Q: What does HSE06 give for BiO4Pa in P4/nmm, no. 129?
A: The theoretical minimum direct energy gap is 3.45 eV.

Q: What does HSE06 give for GaLiO4Zn2 in Pmn2_1, no. 31?
A: The theoretical minimum direct energy gap is 3.71 eV, the D_calc is 4.95 g cm⁻³ and the decomposition energy (negative if stable) is 0 meV per atom.

Q: What does HSE06 give for zircon-type ScVO4 in I41/amd?
A: The theoretical minimum direct energy gap is 4.16 eV.
Measurements on ScVO4 (I41/amd) find an optical gap of 3.49 eV (77 K, lowest band of the luminescence excitation spectrum).

Task: estimate the r2SCAN+rVV10 result for Al2SrTe4 in I422, no. 97.
Answer: theoretical minimum direct energy gap 1.96 eV